{"formula": "C18H12N4", "sg": "P-1, No. 2", "xc": "optB88-vdW", "remark": "doubtful: it includes the strain energy of another functional's geometry", "formation energy from the elements [eV/atom]": 0.04}
{"formula": "Na2ZnBr4", "sg": "Cmmm, No. 65", "case": "+1% biaxial strain in the (001) plane", "xc": "r2SCAN", "CBM effective mass [m_e]": 0.41}
{"formula": "SrGeTe2", "sg": "P4/mmm", "case": "on the lattice of CaGeTe2", "xc": "r2SCAN", "calculated band gap Eg [eV]": 0.83}
{"formula": "BaYPdNiO5", "sg": "P4mm", "case": "at 2.5 GPa", "xc": "PBEsol", "average volume per atom [Å3/atom]": 12.5}
{"formula": "Au6PNbS8", "sg": "P-4m2", "xc": "PBEsol", "average volume per atom [Å3/atom]": 27.2}
{"formula": "manganese(II) hexafluorotitanate", "sg": "R-3, No. 148", "xc": "SCAN", "largest atomic spin magnetic moment [μ_B]": 4.578}
{"formula": "Nb2Pd", "sg": "P4/nmm", "xc": "optB86b-vdW", "remark": "doubtful: it includes the strain energy of another functional's geometry", "formation energy from the elements [eV/atom]": -0.22}
{"formula": "chrome carbide", "sg": "P4/mbm, No. 127", "xc": "PBEsol", "remark": "doubtful: the cell's symmetry or starting geometry may have kept it from a lower structure", "average volume per atom [Å3/atom]": 8.2, "expt.": "Cr3C2 (Pnma): volume 9.02 Å³/atom (diffraction)"}
{"formula": "Fe2Pt2Ni3", "sg": "Cmmm", "xc": "PBEsol", "average DOS within approximately ±0.2 eV of the Fermi level [states/eV per atom]": 1.142, "spin polarisation near the Fermi level [%]": -51.70, "largest atomic spin magnetic moment [μ_B]": 2.618}
{"formula": "Y2PdMn3In4", "sg": "P-4m2, No. 115", "xc": "PBEsol", "average volume per atom [Å3/atom]": 20.9}
{"formula": "CaLaAlSn", "sg": "Amm2", "case": "on the lattice of CaLaGaSn", "xc": "r2SCAN", "bulk modulus K [GPa]": 55}
{"formula": "Sr2ZnPBi", "sg": "P21/m, No. 11", "xc": "PBEsol", "remark": "doubtful: the gap is so narrow that the bands may be inverted", "CBM effective mass [m_e]": 0.48}
{"formula": "Mg4PbP2Bi2", "sg": "P4/mmm, No. 123", "xc": "r2SCAN", "volumetric mass density [g/cm³]": 5.241, "mean nearest-neighbour (NN) spacing [Å]": 2.699, "lattice parameter along the a axis [Å]": 4.592, "lattice constant c [Å]": 11.78, "average Bi-site bond length (first coordination sphere) [Å]": 3.071}
{"formula": "C10H5Cl2NO2", "sg": "P-1, No. 2", "case": "at 3 GPa", "xc": "HSE06+D3", "calculated band gap Eg [eV]": 3.63}
{"formula": "PbNa2GeO4", "sg": "I222", "xc": "PBEsol", "average volume per atom [Å3/atom]": 13.9}
{"formula": "FeCo5Al4", "sg": "P4/mmm", "xc": "PBEsol+SOC", "average DOS within approximately ±0.2 eV of the Fermi level [states/eV per atom]": 0.445, "largest atomic spin magnetic moment [μ_B]": 2.758, "largest absolute orbital contribution to an atom's magnetic moment [μ_B]": 0.051}
{"formula": "U4B3C5", "sg": "Pmm2", "case": "+2.4% uniaxial strain along [100]", "xc": "r2SCAN", "maximum first-shell C–neighbour separation r_max [Å]": 1.576, "mean lateral strain ε_lat [%]": -0.572}
{"formula": "HfCuPb", "sg": "P63/mmc, No. 194", "case": "on the lattice of HfCuSn", "xc": "r²SCAN+rVV10", "average DOS within approximately ±0.2 eV of the Fermi level [states/eV per atom]": 0.305}
{"formula": "Pd3Cd", "sg": "Pm-3m, No. 221", "case": "on the lattice of Pd3In", "xc": "PET-MAD-S 1.6 (machine-learned potential)", "VRH shear modulus G [GPa]": 33.24, "E_VRH [GPa]": 92.14, "C11 [GPa]": 156.0, "C12 [GPa]": 123.6, "C44 [GPa]": 53.59, "Voigt-Reuss-Hill Poisson ratio ν_VRH": 0.386}
{"formula": "Pb3Te4", "sg": "C2/m, No. 12", "xc": "r2SCAN", "formation energy from the elements [eV/atom]": -0.37}
{"formula": "CaCd2SSe2", "sg": "Imm2, No. 44", "xc": "HSE06", "calculated direct band gap [eV]": 2.279, "VRH shear modulus G [GPa]": 11.11, "E_VRH [GPa]": 30.88, "Voigt-Reuss-Hill Poisson ratio ν_VRH": 0.390, "longitudinal wave velocity of the polycrystalline aggregate [km s⁻¹]": 3.808, "aggregate shear-wave velocity VS [km s⁻¹]": 1.620}
{"formula": "LaGa6Al", "sg": "P4/mmm, No. 123", "xc": "PET-OMat-S (machine-learned potential)", "C44 [GPa]": 38.06, "Voigt-Reuss-Hill Poisson ratio ν_VRH": 0.391}
{"formula": "Na2InBiI6", "sg": "R3, No. 146", "xc": "HSE06", "average volume per atom [Å3/atom]": 42.7}
{"formula": "CaSn2Bi2", "sg": "R-3m", "xc": "HSE06", "average DOS within approximately ±0.2 eV of the Fermi level [states/eV per atom]": 0.058}